Calculated properties

At the DFT (LDA) level, CdZn2Se3 (P3m1, trigonal) shows a cell length a of 4.021 Å, a lattice parameter c of 9.951 Å, a ρ of 5.721 g cm⁻³, an average nearest-neighbor distance of 2.434 Å and a closest atom–atom distance of 2.398 Å.

According to DFT-PBE, a selenium-on-chlorine substitution in ordered KI0.75Cl0.25 (Pm-3m, cubic) (1 in 4) has a cell length a of 7.051 Å, a mean dopant–neighbour distance over the 6 closest atoms of 3.664 Å and a relative change in volume per atom of 0.735 %.

At the DFT-PBEsol level, a sulfur-on-nitrogen substitution in delta′-NbN (P63/mmc, hexagonal) (1 in 18) shows a cell length a of 2.982 Å, a lattice parameter c of 5.559 Å, a mean dopant–neighbour distance over the 6 closest atoms of 2.331 Å and a relative change in volume per atom of 2.662 %.

At the DFT-PBEsol level, an arsenic-on-selenium substitution in pyrite-type ZnSe2 (1 in 16) shows a cell length a of 6.227 Å, a mean dopant–neighbour distance over the 4 closest atoms of 2.487 Å and a relative change in volume per atom of -0.307 %.

At the DFT-PBE level, HfTi2N3 (Immm) shows a cell length a of 3.088 Å, a lattice parameter b of 4.362 Å and a lattice parameter c of 9.250 Å.

Measurements on ScB2 (hexagonal, P6/mmm) find a density of 3.67 g/cm³ (theoretical density). At the DFT-PBE level, ScB2 (Cmmm) shows a cell length a of 3.144 Å, a lattice parameter b of 5.447 Å, a lattice parameter c of 3.527 Å, a ρ of 3.660 g cm⁻³, an average nearest-neighbor distance of 2.054 Å and an avg. distance from Sc to its 12 NNs of 2.531 Å.

At the DFT-PBE level, ordered In0.5Al0.5Sb (R3m, rhombohedral) shows a cell length a of 4.545 Å, a lattice parameter c of 22.28 Å, a ρ of 4.816 g cm⁻³, an average nearest-neighbor distance of 2.740 Å and a closest atom–atom distance of 2.692 Å.

According to DFT-PBE, a phosphorus-on-carbon substitution in GeSiCSn (R3m, rhombohedral) (1 in 7) has a cell length a of 3.832 Å, a lattice parameter c of 18.66 Å, an average distance from the dopant site to its nearest neighbor of 2.262 Å and a relative change in volume per atom of 3.929 %.

At the DFT-PBEsol level, MgPbCSe (R3m, rhombohedral) shows a cell length a of 3.915 Å and a lattice parameter c of 20.49 Å.

At the DFT-PBEsol level, an indium-on-germanium substitution in ordered Ge0.25Si0.75 (P-4m2, tetragonal) (1 in 8) shows a cell length a of 3.901 Å, a lattice parameter c of 5.528 Å, a mean dopant–neighbour distance over the 4 closest atoms of 2.523 Å and a relative change in volume per atom of 1.314 %.

At the DFT-PBEsol level, Pb3S2Se (P-3m1) shows a cell length a of 4.217 Å and a lattice parameter c of 10.33 Å.

According to DFT-PBE, a lithium-on-zinc substitution in Cd2ZnTe3 (P3m1, trigonal) (1 in 4) has a cell length a of 4.579 Å, a lattice parameter c of 11.24 Å, a mean dopant–neighbour distance over the 4 closest atoms of 2.767 Å and a relative change in volume per atom of -0.126 %.

According to DFT (LDA), a mercury-on-gallium substitution (site 2 of 3) in ordered In0.25Ga0.75Sb (R3m, rhombohedral) (1 in 12) has a cell length a of 4.351 Å, a lattice parameter c of 42.96 Å, a mean dopant–neighbour distance over the 4 closest atoms of 2.713 Å and a relative change in volume per atom of 0.750 %.

As measured, OsSb2 (Pnnm) has a = 5.938, b = 6.696, c = 3.204 Å (298 K, diffraction, on the paper's own axes) and a density of 11.45 g/cm³ (loellingite). At the DFT-r2SCAN level, OsSb2 (Pnnm) shows a cell length a of 5.966 Å, a lattice parameter b of 6.722 Å, a lattice parameter c of 3.242 Å, a ρ of 11.08 g cm⁻³, an average nearest-neighbor distance of 2.644 Å and a closest atom–atom distance of 2.644 Å.

According to rev-vdW-DF2, a chromium-on-tungsten substitution in ordered W0.5Mo0.5Se2 (P-6m2, hexagonal) (1 in 4) (remark: doubtful) has a cell length a of 3.293 Å, a lattice parameter c of 13.02 Å, a mean dopant–neighbour distance over the 6 closest atoms of 2.469 Å and a relative change in volume per atom of -0.929 %.

At the DFT-PBEsol level, ThSb2 (Cmme) (under +1.5% of biaxial strain in the (110) plane) shows a cell length a of 6.130 Å, a lattice parameter b of 6.267 Å and a lattice parameter c of 9.134 Å.